Computed values

Formula & Symmetry & Functional & Formation energy [eV/atom] & observed \\
\hline
Ta$_4$Fe$_4$Ru$_4$Al$_3$Sn & No. 215 & r²SCAN & -0.41 & - \\
NbFeB$_2$ & No. 62 & GGA-PBEsol & -0.67 & - \\
BaLa$_2$Se$_4$ & No. 122 & r²SCAN & -2.36 & - \\
LiCoVO4 & C2/c & r2SCAN+U & -2.14 & - \\
Ir$_2$O$_3$F & No. 10 & r²SCAN & -0.91 & - \\
Dy2PdGeO6 & C2/c & r²SCAN & -2.63 & - \\
Ti$_4$C & No. 160 & r²SCAN & -0.42 & - \\
CoPb & P4/nmm & r²SCAN & 0.03 & - \\
Sr$_8$Ru$_4$WTeO$_{24}$ & No. 2 & r²SCAN & -2.24 & - \\
fluorite-type platinum dialuminide & - & r²SCAN & -0.97 & formation enthalpy = -252 kJ/mol, or -0.8706 eV/atom (quoted from the de Boer and Pretorius compilations) \\
Sr$_2$Mn$_2$ZnAs$_2$O$_2$ & No. 139 & r²SCAN & -1.59 & - \\
CaScIO6 & P-31c & r²SCAN & -2.08 & - \\